Simulation summary

Compound & Symmetry & experimental value & Method & Volume [Å³/atom] \\
\hline
URh2Si2 & I4/mmm & volume = 15.94 Å³/atom (diffraction) & r²SCAN & 16.4 \\